Computed values

Crystal; Space group; Case; Functional; Remark; Average volume per atom [Å^3/atom]; measured
rhombohedral Ti2NbW3N6; R3; -; PBEsol; -; 9.8; -
monoclinic Pb2SiGe3; Cm; under an applied pressure of 4 GPa; LDA; -; 24.4; -
orthorhombic W2InGaO8; Imm2; under an applied pressure of 4.5 GPa; HSE12; -; 11.0; -
3R-niobium disulfide; -; -; LDA; -; 18.0; -
orthorhombic SrLaAgSSe2; Cmcm; -; r2SCAN; -; 26.5; -
cubic HgZn3Se4; P-43m; -; LDA; -; 23.3; -
monoclinic Ca4PCl5; C2/m; -; r2SCAN; -; 27.5; -
rhombohedral BaPt3; R-3m; -; PBEsol; -; 24.0; -
K2CuIrH6; P-3m1; -; TPSS; -; 14.2; -
orthorhombic ZrPdIn; Cmcm; -; PBEsol; -; 18.9; -
tetragonal silicon carbide; P4_2/mnm; -; LDA; -; 10.7; SiC (R3m): volume 10.33 Å³/atom (diffraction)
BeCd2Te3; Cc; -; SevenNet-0 (machine-learned potential); -; 31.1; -
orthorhombic HfZr2TiO8; Cmmm; -; r2SCAN; -; 12.1; -
monoclinic KAgAlF6; C2; -; SevenNet-l3i5 (machine-learned potential); doubtful; 16.7; -
cubic MgCu4Sn; F-43m; -; LDA; -; 13.6; -
YAl2GaN4; Pmm2; -; r²SCAN+rVV10; -; 12.2; -
orthorhombic BaAgAl2Si; Imm2; -; r2SCAN; -; 22.4; -
cubic Pt7Ni; Fm-3m; -; EAM (force field); -; 14.5; -
trigonal LiTlZrF6; P312; -; BEEF-vdW; -; 18.5; -
rhombohedral LaAgNiZn; R3m; -; PET-OMat-S (machine-learned potential); -; 20.6; -
LaCuAuGe2; F222; -; HSE06; -; 19.6; -
rhombohedral PbSn4Se5; R-3m; -; PBEsol; -; 26.7; -
rhombohedral MgCdTe2; R3m; -; HSE06; -; 34.5; -
orthorhombic BeCd4SeTe4; Imm2; -; PET-OMat-S (machine-learned potential); -; 31.9; -